{"formula": "Bi2 Ca1", "sg": "No. 63", "xc": "r²SCAN+rVV10", "volume per atom [Å^3/atom]": 30.6, "observed": "volume 30.82 Å³/atom (diffraction)"}
{"formula": "Ni1 O3 Tc1", "sg": "No. 163", "xc": "r²SCAN+U", "volume per atom [Å^3/atom]": 10.3}
{"formula": "Cu7 Ir3 Sr2", "sg": "No. 191", "xc": "r2SCAN", "ΔEf [eV/atom]": -0.10}
{"formula": "Li5Mo6O12", "sg": "P-1", "xc": "r²SCAN+U", "volume per atom [Å^3/atom]": 10.7}
{"formula": "Br9 Cs3 Lu2", "sg": "No. 164", "xc": "r²SCAN+rVV10", "volume per atom [Å^3/atom]": 35.2}
{"formula": "B2 KCl", "sg": "Pm-3m", "xc": "HSE06", "theoretical min. direct gap [eV]": 6.76, "observed": "KCl (Fm-3m): band gap 8.5 eV"}
{"formula": "Cu3 K3 P2", "sg": "No. 166", "xc": "PBE", "ΔEf [eV/atom]": -0.35}
{"formula": "Ir1 Re1 Ti2", "sg": "No. 225", "xc": "r2SCAN", "mass density [g cm⁻³]": 13.30, "decomposition energy ΔEd (compound minus competing phases) [meV atom⁻¹]": -98, "atomisation energy per atom [eV/atom]": 6.85, "density of states at the Fermi energy [per eV per atom]": 0.18}
{"formula": "Co1 Mn1 O2", "sg": "No. 31", "case": "transition: Néel", "xc": "r²SCAN+U fit to orders", "Curie-Weiss temperature from energy mapping [K]": -637}
{"formula": "thallic fluoride", "sg": "No. 167", "xc": "r2SCAN", "ΔEf [eV/atom]": -1.97, "observed": "TlF3 (orthorhombic, Pnma): formation enthalpy -573 kJ/mol"}
{"formula": "Ag1 Cl6 Nb1", "sg": "No. 149", "xc": "vdW-DF-cx", "net magnetic moment μ [Bohr magnetons per atom]": 0.00}
{"formula": "TbRu2Si2", "sg": "I4/mmm", "xc": "r2SCAN", "volume per atom [Å^3/atom]": 16.6, "observed": "volume 16.22 Å³/atom (diffraction)"}
{"formula": "B2 C1 N1 Na1", "sg": "No. 51", "xc": "HSE06", "theoretical min. direct gap [eV]": 2.68}
{"formula": "Cu1 Na2 Ni1 O4", "sg": "No. 2", "case": "(010) surface plane", "xc": "learned potential, on a structure that it relaxed and DFT didn't", "adsorption energy of atomic hydrogen with the structure optimized and evaluated by a machine-learning potential [eV]": -1.97}
{"formula": "As2 Co1 Eu1 Ir1", "sg": "No. 119", "xc": "r2SCAN", "volume per atom [Å^3/atom]": 18.6}
{"formula": "Ba2 Po1 Te4", "sg": "No. 12", "xc": "r²SCAN+rVV10", "volume per atom [Å^3/atom]": 40.1}
{"formula": "K3 Mo1 O8 Re1", "sg": "No. 160", "xc": "r2SCAN", "volume per atom [Å^3/atom]": 17.2}
{"formula": "Au1 S2 Tl1", "sg": "No. 47", "xc": "r2SCAN", "mass density [g cm⁻³]": 7.51, "decomposition energy ΔEd (compound minus competing phases) [meV atom⁻¹]": 32, "atomisation energy per atom [eV/atom]": 3.08, "density of states at the Fermi energy [per eV per atom]": 0.09}
{"formula": "Cs2TlNbTe4", "sg": "I-42m", "xc": "r²SCAN+rVV10", "volume per atom [Å^3/atom]": 42.1}
{"formula": "Fe3 Li5 O10 Si2", "sg": "No. 5", "xc": "r²SCAN+U", "ΔEf [eV/atom]": -2.27}
{"formula": "thallium tetrathiophosphate", "sg": "No. 217", "xc": "r²SCAN+rVV10", "net magnetic moment μ [Bohr magnetons per atom]": 0.00}
{"formula": "TlCrF3", "sg": "I4/mcm", "xc": "r²SCANh", "net magnetic moment μ [Bohr magnetons per atom]": 0.00}
{"formula": "Co6 Gd2 Ni9 Rh2", "sg": "No. 166", "xc": "PBE", "volume per atom [Å^3/atom]": 13.1}
{"formula": "Y2Th5O13", "sg": "P1", "xc": "r2SCAN", "volume per atom [Å^3/atom]": 15.0}